DFT results

With MACE-MPA-0 (machine-learned potential), we obtain for AlNbO4 [P21/c] (remark: without LO-TO splitting) a top optical phonon of 759 cm⁻¹.
With PET-OMat-S (machine-learned potential), we obtain for rhombohedral Bi [R-3m] (-1.5% biaxial strain in the (0001) plane) (remark: without LO-TO splitting) a top optical phonon of 97 cm⁻¹. Experimentally, unstrained Bi (rhombohedral, R-3m) has a highest zone-centre phonon of 90 cm⁻¹ (single crystal, 300 K, Raman scattering).
Calculations on tetragonal ZrSnBa2O6 [P4/mmm] with DFT-PBEsol (remark: without LO-TO splitting) yield a top optical phonon of 713 cm⁻¹.
Calculations on Na2NiO2 [Immm] (+3% uniaxial strain along [100], other dimensions held) with DFT (LDA) (remark: without LO-TO splitting) yield a top optical phonon of 600 cm⁻¹.
Calculations on trigonal ZrO2 [P3_121] with DFT-PBEsol (remark: without LO-TO splitting) yield a top optical phonon of 922 cm⁻¹. As measured, ZrO2 (monoclinic, P21/c) has a highest zone-centre phonon of 753 cm⁻¹ (powder, Raman spectroscopy).
Calculations on Pb2MgS2Se [P-3m1] (+2% biaxial strain in the (0001) plane) with DFT-PBEsol (remark: without LO-TO splitting) yield a top optical phonon of 237 cm⁻¹.
Calculations on cubic SrTiO3 [Pm-3m] (+1.5% shear strain between [110] and [001]) with CHGNet 0.3.0 (machine-learned potential) (remark: without LO-TO splitting) yield a top optical phonon of 482 cm⁻¹. In experiments on unstrained SrTiO3 (cubic perovskite, Pm-3m), the highest zone-centre phonon is 544 cm⁻¹ (single crystal, 300 K, infrared ellipsometry).
With DFT-r2SCAN, we obtain for tetragonal Al4Sr [I4/mmm] (remark: without LO-TO splitting) a top optical phonon of 370 cm⁻¹.
With MACE-MPA-0 (machine-learned potential), we obtain for tetragonal RuCuBaYO5 [P4mm] (remark: without LO-TO splitting) a top optical phonon of 536 cm⁻¹.
With GFN1-xTB (tight binding), we obtain for 3R-MoSe2 (remark: doubtful: it relaxed to a cell whose proportions differ from the given one's by over 8%; without LO-TO splitting) a top optical phonon of 290 cm⁻¹. Experimentally, MoSe2 (2H, P63/mmc) has a highest zone-centre phonon of 353 cm⁻¹ (few layers, film, 2 layers, 300 K, confocal Raman).
Calculations on AuH [P63mc] with DFT-PBEsol (remark: without LO-TO splitting) yield a top optical phonon of 755 cm⁻¹.
With PET-OMat-S (machine-learned potential), we obtain for Mn2SeTe [P-6m2] (remark: without LO-TO splitting) a top optical phonon of 162 cm⁻¹.
Calculations on trigonal ZnBeTe2 [P3m1] with MACE-MPA-0 (machine-learned potential) (remark: without LO-TO splitting) yield a top optical phonon of 462 cm⁻¹.
Calculations on CaF2-type CoSi2 (+2% [111] uniaxial strain, lateral dimensions fixed) with GFN1-xTB (tight binding) (remark: without LO-TO splitting) yield a top optical phonon of 320 cm⁻¹.
Calculations on trigonal PdCo2Fe3 [P-3m1] with MACE-MPA-0 (machine-learned potential) (remark: without LO-TO splitting) yield a top optical phonon of 254 cm⁻¹.
Calculations on TiSiO4 [Cmmm] (+1.5% biaxial strain in the (010) plane) with rigid-ion Morse (force field) (remark: without LO-TO splitting) yield a top optical phonon of 931 cm⁻¹.
Calculations on SnGeTe2 [P4/mmm] with PET-OMat-S (machine-learned potential) (remark: without LO-TO splitting) yield a top optical phonon of 88 cm⁻¹.
Calculations on monoclinic Mo2TiHfS8 [C2/m] with PET-MAD-S 1.6 (machine-learned potential) (remark: without LO-TO splitting) yield a top optical phonon of 390 cm⁻¹.
Calculations on tetragonal AgCs2PBr6 [P4/mmm] with SevenNet-l3i5 (machine-learned potential) (remark: without LO-TO splitting) yield a top optical phonon of 248 cm⁻¹.
With DFT-PBE, we obtain for Sr6N2BiAs [Fm-3m] (on the lattice of Sr6N2BiSb) (remark: without LO-TO splitting) a top optical phonon of 368 cm⁻¹.
Calculations on tetragonal TlCsI2 [P4/mmm] with MACE-MPA-0 (machine-learned potential) (remark: without LO-TO splitting) yield a top optical phonon of 75 cm⁻¹.
With GFN1-xTB (tight binding), we obtain for rhombohedral PtCo3Si4 [R3] (remark: without LO-TO splitting) a top optical phonon of 391 cm⁻¹.
Calculations on a sheet of IrO2 (+2% biaxial strain in its plane) with MACE-MPA-0 (machine-learned potential) (remark: without LO-TO splitting) yield a top optical phonon of 482 cm⁻¹.
With DFT-PBE, we obtain for rhombohedral BiLi6CsO6 [R-3m] (remark: without LO-TO splitting) a top optical phonon of 528 cm⁻¹.
With DFT-PBEsol, we obtain for fcc ScH2 (+3% biaxial strain in (001), no Poisson relaxation) (remark: without LO-TO splitting) a top optical phonon of 1150 cm⁻¹.
With Stillinger-Weber (force field), we obtain for rhombohedral Zn4Cd3S4Se3 [R3m] (remark: without LO-TO splitting) a top optical phonon of 444 cm⁻¹.
Calculations on orthorhombic SnSiO4 [Cmmm] ((001) biaxial strain, ε = +1%) with rigid-ion Morse (force field) (remark: without LO-TO splitting) yield a top optical phonon of 917 cm⁻¹.
Calculations on rock-salt CaSe [Fm-3m] with PBE+D3 (remark: without LO-TO splitting) yield a top optical phonon of 178 cm⁻¹. When it is measured, the highest zone-centre phonon is 168 cm⁻¹ (single crystal, infrared reflection).
Calculations on cubic ZrSi [Fm-3m] (with the lattice vectors of ZrAs) with SevenNet-l3i5 (machine-learned potential) (remark: without LO-TO splitting) yield a top optical phonon of 340 cm⁻¹.
With DFT-PBEsol, we obtain for rutile ZnF2 (+1.6% [100] uniaxial strain, lateral dimensions fixed) (remark: without LO-TO splitting) a top optical phonon of 493 cm⁻¹. As measured, unstrained ZnF2 (P42/mnm) has a highest zone-centre phonon of 522 cm⁻¹ (polarized Raman scattering at room temperature).
With DFT (LDA), we obtain for KAg2PS4 [I-42m] (remark: without LO-TO splitting) a top optical phonon of 529 cm⁻¹.
Calculations on rhombohedral BiSbSe2Te [R3m] with DFT (LDA) (remark: without LO-TO splitting) yield a top optical phonon of 181 cm⁻¹. In the lab, it shows a highest zone-centre phonon of 186.6 cm⁻¹ (5 K, polarised Raman scattering).